Simulation summary

1. scheelite-type BaWO₄, under biaxial strain of -1% in the (100) plane: PBEsol strain energy 1.004 meV atom⁻¹, half-trace of the in-plane stress tensor (compression negative) -0.730 GPa
2. Se1 Sn1 (space group P2₁/m, #11): rVV10 calculated direct band gap 0.601 eV; vs lab value: Se1 Sn1 (orthorhombic layered Pmcn, Pnma): smallest direct gap = 1.05 eV (300 K, polarised white-light reflection/transmission)
3. Bi1 P1 Si1 Zn1 (space group Cc, #9): MACE-MPA-0 (machine-learned potential) average volume per atom 24.5 Å3/atom
4. Au1 Cu1 Li8 (space group I4₁/a, #88), under biaxial strain of -1% in the (001) plane: r2SCAN+SOC calculated band gap 0.00 eV
5. Ba1 Bi4 Cd4 S2 Sr3 (space group Amm2, #38), under 6 GPa: r²SCAN maximum first-shell bond length around strontium 2.824 Å, relative volume change -10.97 %
6. Al1 In5 P5 Sb1 (space group P3m1, #156), uniaxial strain ε = -1% along [1-100]: r²SCAN average volume per atom 26.1 Å3/atom
7. C₂₄H₁₈NPS (space group P-1, #2), under 2 GPa: rVV10 maximum first-shell bond length around nitrogen 1.426 Å, relative volume change -9.603 %
8. Ge1 Ni5 Si1 (space group P4/mmm, #123), under biaxial strain of +2% in the (110) plane: r²SCAN density of states N(E) averaged over approximately EF ± 0.2 eV 0.272 states/eV per atom, strain energy 9.367 meV atom⁻¹, half-trace of the in-plane stress tensor (compression negative) 6.448 GPa
9. Mg2Cd2S3Se (space group R3m): PBEsol (remark: without LO-TO splitting) ω_max(Γ) 363 cm⁻¹
10. Ag3 Ce1 Sb2 (space group P-3m1, #164): B3LYP largest on-site spin moment 0.996 μB
11. H11 Na2 O8 P1 (space group Pmn2₁, #31), uniaxial strain ε = +1.5% along [100]: rVV10 strain energy 0.283 meV atom⁻¹, uniaxial tensile stress (negative in compression) 0.637 GPa
12. Mg5RhCu (space group P4/mmm): PET-OMAD-S (machine-learned potential) bulk modulus 58 GPa